Calculated properties

DFT-PBEsol run on ordered Sc0.5Ga0.5N (R3m, No. 160) finished: G_VRH = 53.40 GPa, VRH-averaged elastic modulus E = 144.1 GPa, elastic modulus C11 = 264.4 GPa, elastic modulus C12 = 110.6 GPa, elastic modulus C13 = 97.48 GPa
DFT-PBEsol run on TiZrVC2 (R3m, No. 160), in the TiTaVC2 lattice finished: density of electronic states g(E) within roughly 0.2 eV on either side of the Fermi level = 0.581 states/eV per atom, direction-averaged Drude plasma frequency = 3.769 eV, free-carrier plasma energy in the ab plane = 4.053 eV, unscreened plasma frequency along c = 3.125 eV, ρ × λ (directional average) = 11.62 10⁻¹⁶ Ω m², ρ0λ within the basal plane = 9.989 10⁻¹⁶ Ω m²
DFT-PBEsol run on hcp Y, under biaxial strain of +1.5% in the (0001) plane finished: density of electronic states g(E) within roughly 0.2 eV on either side of the Fermi level = 1.896 states/eV per atom, ⟨vF⟩ = 2.722 10⁵ m/s, direction-averaged Drude plasma frequency = 4.134 eV, free-carrier plasma energy in the ab plane = 3.446 eV, unscreened plasma frequency along c = 5.247 eV, ρ × λ (directional average) = 10.12 10⁻¹⁶ Ω m²
DFT-PBEsol run on wurtzite ZnO (P63mc), -1.5% biaxial strain in the (0001) plane finished: polycrystalline longitudinal sound velocity = 5.962 km/s, polycrystalline transverse sound velocity = 2.559 km/s, Debye temperature from elastic constants = 380.2 K [experiment: unstrained ZnO (P63mc): longitudinal speed of sound 6.33 km/s; unstrained ZnO (wurtzite, P63mc): Debye temperature 416 K (calorimetric, low-temperature limit); unstrained ZnO (zincite, P63mc): transverse speed of sound 2.803 km/s (polycrystal, 298 K, 99% dense, ultrasonic interferometry)]
HSE06@PBE run on low quartz (SiO2), under biaxial strain of -1.2% in the (0001) plane finished: calculated direct gap Eg,dir = 8.020 eV [experiment: unstrained SiO2 (P42/mnm): optical gap 8.75 eV (single crystal, 290 K, optical absorption threshold)]
DFT-PBEsol run on purple plague (AuAl2), pressure: 7.5 GPa finished: electrical resistivity at 300 K = 5 uOhm cm [experiment: AuAl2 (Fm-3m) at ambient pressure: resistivity 8 μΩ cm]
PBE+D3(BJ) run on wurtzite CdS finished: calculated Eg = 1.2 eV [experiment: band gap 2.4 eV (295 K)]
DFT-PBEsol run on KI (Fm-3m) finished: mean atomic volume = 43 A^3/atom [experiment: volume 44.09 Å³/atom (diffraction)]
DFT-PBEsol run on α-Sn (Fd-3m, No. 227), under biaxial strain of +1.2% in the (111) plane finished: cell parameter a = 6.574 angstrom, crystal density = 5.552 g cm⁻³, average nearest-neighbor distance ⟨dNN⟩ = 2.838 angstrom, shortest bond length from Sn to its first coordination sphere = 2.838 angstrom, longest Sn bond length in the first coordination shell = 2.850 angstrom, lattice strain perpendicular to the (111) planes = -0.878 % [experiment: unstrained Sn (grey, Fd-3m): a = 6.49 Å (293 K); unstrained Sn (grey, diamond, Fd-3m): density 5.75 g/cm³ (298 K)]
DFT-r2SCAN run on ZrWN (P4/nmm) finished: heat of formation = -0.2 eV atom⁻¹
DFT-r2SCAN run on beta′-MgAg, under biaxial strain of +4.5% in the (001) plane, other dimensions fixed finished: density of electronic states g(E) within roughly 0.2 eV on either side of the Fermi level = 0.279 states/eV per atom, ⟨vF⟩ = 12.98 10⁵ m/s, direction-averaged Drude plasma frequency = 8.397 eV, free-carrier plasma energy in the ab plane = 8.415 eV, unscreened plasma frequency along c = 8.360 eV, ρ × λ (directional average) = 9.620 10⁻¹⁶ Ω m²
DFT-PBEsol run on SrMg2Sb2 (C2/m, No. 12) finished: G_VRH = 26.97 GPa, VRH-averaged elastic modulus E = 66.29 GPa, maximum phonon frequency at Γ (simulation cell) = 273.0 1/cm, ν (Hill average) = 0.229, polycrystalline longitudinal sound velocity = 4.252 km/s, polycrystalline transverse sound velocity = 2.520 km/s
DFT-PBE run on VMoSi (F-43m, No. 216), in the VCoSi lattice finished: density of electronic states g(E) within roughly 0.2 eV on either side of the Fermi level = 0.623 states/eV per atom, ⟨vF⟩ = 3.876 10⁵ m/s, spin polarization P close to the Fermi level = 27.18 %, largest atomic spin magnetic moment = 1.228 μ_B
PET-OMAD-S (machine-learned potential) run on cubic Laves phase ZrW2 finished: heat of formation = -0.1 eV atom⁻¹
DFT-PBEsol run on CaNi2Ge2 (I4/mmm, No. 139) finished: crystal density = 6.243 g cm⁻³, average nearest-neighbor distance ⟨dNN⟩ = 2.494 angstrom, cell parameter a = 4.029 angstrom, unit cell dimension c = 9.919 angstrom, ⟨dNN⟩ (Ni site, 4-fold coordination) = 2.334 angstrom
PET-OMAD-S (machine-learned potential) run on AuCu3-type LaPd3, under biaxial strain of -1.2% in the (001) plane finished: E_strain = 7.860 meV atom⁻¹, half-trace of the in-plane stress tensor (compression negative) = -5.784 GPa
DFT-PBEsol run on SrRh2 (Fd-3m, No. 227) finished: mean atomic volume = 18 A^3/atom
MACE-MPA-0 (machine-learned potential) run on ScGaAl2N4 (P-42m, No. 111), under biaxial strain of +1.2% in the (001) plane finished: E_strain = 2.317 meV atom⁻¹, half-trace of the in-plane stress tensor (compression negative) = 2.600 GPa
PET-OMAD-S (machine-learned potential) run on ordered Ta0.25Nb0.75C (Pm-3m, No. 221) finished: heat of formation = -0.6 eV atom⁻¹
GW (G₀W₀@PBE) run on rock salt MgO finished: calculated Eg = 7.2 eV [experiment: band gap 7.8 eV (direct)]
DFT-PBEsol run on half-Heusler HfPdSn (F-43m, No. 216) finished: lowest Γ-point phonon frequency excluding acoustic modes (imaginary reported as negative) = 153.0 1/cm, average lattice thermal conductivity at 300 K = 15.54 W/(m K), mean phonon thermal conductivity κph at 300 K, excluding phonon-isotope scattering = 16.10 W/(m K)
DFT-PBE run on B2 RhMg finished: mean atomic volume = 16 A^3/atom [experiment: volume 14.88 Å³/atom (diffraction)]
PET-OMAD-S (machine-learned potential) run on BaCdF4 (P4/mmm, No. 123) (remark: doubtful: the cell and its end members may not have kept one structure) finished: E_mix (ref. CdF2 and BaF2, both Fm-3m) = 64.61 meV atom⁻¹
DFT-PBEsol run on rock salt BaTe (Fm-3m, No. 225), uniaxial strain ∥ [110]: +1.5% finished: directionally averaged hole effective mass (harmonic mean) = 0.365 mₑ, G_VRH = 17.68 GPa, VRH-averaged elastic modulus E = 44.66 GPa, E_strain = 0.978 meV atom⁻¹, tension-positive uniaxial stress = 0.524 GPa
AM05 run on M'-YTaO4 (P2/c, No. 13) finished: directionally averaged hole effective mass (harmonic mean) = 1.874 mₑ
PET-OMAD-S (machine-learned potential) run on ordered Hf0.25Zr0.75N (Pm-3m, No. 221) finished: polycrystalline transverse sound velocity = 3.953 km/s, Debye temperature from elastic constants = 576.8 K
DFT-PBEsol run on CuAu-ordered In0.5Ga0.5P finished: cell parameter a = 3.987 angstrom, unit cell dimension c = 5.684 angstrom, crystal density = 4.531 g cm⁻³, average nearest-neighbor distance ⟨dNN⟩ = 2.415 angstrom
WC run on zinc blende InP (F-43m, No. 216) finished: effective mass of electrons = 0.04 mₑ [experiment: electron mass 0.078 m_e (zincblende)]
DFT-PBEsol run on YAlN2 (P3m1, No. 156), under biaxial strain of +3% in the (0001) plane, other dimensions fixed finished: average nearest-neighbor distance ⟨dNN⟩ = 2.010 angstrom, shortest bond length from Al to its first coordination sphere = 1.874 angstrom, longest Al bond length in the first coordination shell = 2.115 angstrom
PW91 run on BeZnS2 (P-4m2), -0.5% uniaxial strain along [100] finished: directionally averaged hole effective mass (harmonic mean) = 0.446 mₑ
DFT-PBEsol run on In3STe2 (P-3m1) finished: heat of formation = -0.3 eV atom⁻¹
DFT-PBEsol run on GaAlBP3 (P3m1, No. 156) finished: calculated Eg = 0.8 eV